DFT results

With DFT (r2SCAN), we obtain for ZrMoSi2C4 (P3m1, no. 156) (P3m1-ordered, unlike-pair fraction 20%) a volume of 12 Å³/atom.

Calculations on Mg2InSbO6 (R3, no. 146) (uniaxial strain ∥ [0001]: +2%) with LAK yield a volume of 11 Å³/atom.

Calculations on Zr2FeSi2 (C2/m, no. 12) with MACE-MPA-0 (machine-learned potential) yield a volume of 16 Å³/atom.

Calculations on ordered Mo0.75W0.25O3 (Cm, no. 8) (biaxially strained by +2% in the (001) plane) with r2SCAN+rVV10 yield a volume of 12 Å³/atom.

With DFT-LDA, we obtain for CdSbAs (P3m1) a volume of 23 Å³/atom.

Calculations on ε-Fe2N-type W2C with DFT (PBEsol) yield a volume of 12 Å³/atom.

Calculations on Li4FeAs2 (Immm, no. 71) with DFT (r2SCAN) yield a volume of 25 Å³/atom.

With hybrid DFT (HSE06), we obtain for Cs2TlCl5 (I4mm, no. 107) (uniaxial strain ∥ [110]: +1.5%) a volume of 39 Å³/atom. Measurements on unstrained Cs2TlCl5 (Pnma) find a volume of 32.49 Å³/atom (diffraction).